First-principles data

Formula, Space group, Case, observed, Method, Remark, Result
VZrC2, P4/mmm, on the lattice of HfZrC2, -, PBEsol, -, magnetic moment 0.00 μB per atom
Sn2Zr2SSe7, "Cm, monoclinic", -, -, LDA, doubtful: it includes the strain energy of another functional's geometry, formation energy -0.87 eV per atom
ZnSiN2, R-3m, -, -, PBE, -, electron effective mass 0.43 electron masses
W3MoTeSe7, Pm, +3% biaxial strain in the (001) plane, -, r²SCAN0, -, computed band gap 0.00 eV
MgB2Si2, Pnnm, -, -, PBEsol, -, density of states within about 0.2 eV of the Fermi level 0.248 states/eV per atom
Li8SiGeO8, "Amm2, orthorhombic", "ε_[010] = -1.6%, uniaxial", -, PBE, -, electron effective mass 0.65 electron masses
lutetium tantalate (LuTaO4), "P2/c, monoclinic", same cell size and shape as GdTaO4, -, PBEsol, -, computed band gap 4.08 eV
LiMnAu2, Fm-3m, at 2 GPa, -, PBEsol, -, volume 14.8 Å³ per atom
TiHfPb2O6, "P4/mmm, tetragonal", -, -, PBE, -, formation energy -2.39 eV per atom
Ti2HfN3, "P21/m, monoclinic", -, -, SevenNet-l3i5 (machine-learned potential), -, shear modulus (Hill average) 130.9 GPa; Young's modulus (Hill average) 337.6 GPa; highest zone-centre vibration of the computed cell 558.8 cm⁻¹; energy relative to the P2/m order -7.838 meV/atom; Poisson's ratio (Hill average) 0.289; longitudinal speed of sound in a polycrystal 7.227 km/s
InS, R3m, -, InS (Pnnm): volume = 23.29 Å³/atom (diffraction), PBE+D3, -, volume 27.1 Å³ per atom
silver orthovanadate (Ag3VO4), "C2/c, monoclinic", -, -, revTPSS, -, electron effective mass 1.22 electron masses